First-principles data

crystal & symmetry & case & observed & method & remark & result \\
\hline
rhombohedral BeCd3S4 & R-3m & - & - & GGA-PBEsol & doubtful: the gap is so narrow that the bands may be inverted & electron effective mass m* 0.27 m_e \\
cubic Ni7Ta & Fm-3m & uniaxially strained by +1.5% along [110] & - & SevenNet-0 (machine-learned potential) & - & mean atomic volume 12 Å³/atom \\
hexagonal Cd3FeY10 & P6_3/mmc & - & - & GGA-PBE & - & cell length a 9.610 angstrom; length of lattice vector c 9.786 angstrom \\
Sc2Ge2O5 & P-3m1 & - & - & RPA@r²SCAN & - & enthalpy of formation -2.2 eV atom⁻¹ \\
tetragonal Cd6MnNi & I4/mmm & pressure: 12 GPa & - & GGA-PBEsol & - & mean atomic volume 16 Å³/atom \\
monoclinic BiI2 & C2/m & - & - & r²SCAN+D3(BJ) & - & incompressibility 13 GPa \\
trigonal S2Se2TiV & P-3m1 & - & - & rVV10+SOC & - & total magnetic moment per atom 0.1 μ_B/atom \\
orthorhombic OS8 & Pca2_1 & pressure: 4 GPa & - & r²SCAN+D3(BJ) & - & electron effective mass m* 1.34 m_e \\
monoclinic Mg2Pb5S5Se2 & Cm & - & - & TASK & - & threshold energy for strong absorption (10 per micrometer) 3.009 eV; power reflection coefficient at 589 nm 27.74 %; index of refraction at 589 nm 3.225; extinction coefficient k at 589 nm 0.011; index of refraction at 193 nm 1.194; extinction coefficient k at 193 nm 1.837 \\
tetragonal BiCa4ClSe2 & I4/mmm & - & - & r²SCAN & doubtful & electron effective mass m* 0.43 m_e \\
C2H7N3O2 & P-1 & at 1 GPa & C2H7N3O2 (P-1): a = 4.345, b = 6.295, c = 8.543 Å (single crystal, 293 K, single-crystal X-ray diffraction, on the paper's own axes) & r²SCAN+D3(BJ) & doubtful: two programs disagree under rVV10 & cell length a 4.179 angstrom; length of lattice vector c 8.326 angstrom \\
trigonal GeSbZn & P-3m1 & - & - & PET-MAD-S 1.6 (machine-learned potential) & - & mean atomic volume 27 Å³/atom \\
orthorhombic GaO4V & Pnc2 & - & - & GGA-PBEsol & doubtful & directional harmonic mean hole mass ⟨1/mh*⟩⁻¹ 2.489 m_e \\
tetragonal BaIrRhSn2 & P4/nmm & - & - & SevenNet-l3i5 (machine-learned potential) & - & enthalpy of formation -0.5 eV atom⁻¹ \\
cubic BiNaO6SrTi & F-43m & - & - & MS0 & - & mean atomic volume 13 Å³/atom \\
HfWSi & P-62m & - & - & r²SCAN & - & ρ_calc 13.21 g/cc; nearest-neighbor distance averaged over all atoms 2.618 angstrom; cell length a 7.016 angstrom; length of lattice vector c 3.453 angstrom; average distance from the W site to its 4 nearest neighbors 2.572 angstrom \\
trigonal F6GaHgIn & P312 & - & - & PET-MAD-S 1.6 (machine-learned potential) & without LO-TO splitting & top zone-centre optical mode 507 cm-1 \\
tetragonal ordered Cd0.25Zn0.75O & P-4m2 & ε_biax = -2.25% in the (001) plane, all other strains zero & Cd0.25Zn0.75O (alloy, P63mc): band gap = 2.46 eV (film, near-band-edge luminescence) & DFT-LDA & - & calculated band gap 0.4 eV \\
CsRbAg2Br6 & P4/mmm & P4/mmm order with 33% unlike pairs & - & TM & doubtful: it includes the strain energy of another functional's geometry & relative energy E_rel (reference: I-4m2 ordering) -1.095 meV per atom \\
orthorhombic In2Pu & Cmmm & - & - & GGA-PBEsol & not the ground state & mean atomic volume 23 Å³/atom \\
monoclinic CdMg4S6Zn & P2/m & - & - & optB88-vdW & - & electron effective mass m* 0.30 m_e \\
hexagonal CCoN2 & P6_3/mmc & - & - & r²SCAN & - & ρ_calc 4.642 g/cc; nearest-neighbor distance averaged over all atoms 1.431 angstrom; cell length a 2.987 angstrom; length of lattice vector c 9.163 angstrom; average distance from the Co site to its 6 nearest neighbors 2.022 angstrom \\
RuFe2AlC & P4/mmm & - & - & GGA-PBEsol & - & orbital magnetic moment of the most magnetic element 0.025 μB; polycrystalline Poisson's ratio ν (Hill average) 0.199; longitudinal sound velocity vl (polycrystalline) 6.293 km s⁻¹; vt (polycrystal) 3.859 km s⁻¹; θD^el 568.1 K \\
trigonal Hg5MgSeTe5 & P3m1 & uniaxially strained by -1.5% along [1-100] & - & r²SCAN & - & mean atomic volume 34 Å³/atom \\
tetradymite-type Bi2SeTe2 & R-3m & uniaxially strained by +1.5% along [11-20] & - & HSE06+D3 & - & mean atomic volume 33 Å³/atom \\
D022 NbNi3 & - & uniaxially strained by -1% along [001] & unstrained NbNi3 (I4/mmm): volume = 12.14 Å³/atom (diffraction) & PET-OMat-S (machine-learned potential) & - & mean atomic volume 12 Å³/atom \\
orthorhombic IrPSi & Pmn2_1 & (010)-plane biaxial strain: +0.75% & - & mBEEF & - & E_strained − E_unstrained 1.954 meV per atom; mean in-plane stress σ∥ (positive = tensile) 2.860 GPa \\
tetragonal AgGe2Nb & P4/nmm & - & - & PET-MAD-S 1.6 (machine-learned potential) & - & mean atomic volume 17 Å³/atom \\
orthorhombic As2CrMo & Pmc2_1 & - & - & GGA-PBEsol & - & mean density of states in a window of roughly ±0.2 eV centred on EF 0.837 states/eV per atom \\
hexagonal AlNi3U2 & P6_3/mmc & - & - & GGA-PBEsol & - & enthalpy of formation -0.3 eV atom⁻¹ \\
Sc2GaSb & Cmcm & -1.2% uniaxial strain along [001] & - & HSEsol & - & calculated band gap 0.0 eV \\
tetragonal FeGeNi6 & P4/mmm & - & - & GGA-PBEsol & - & total magnetic moment per atom 0.7 μ_B/atom \\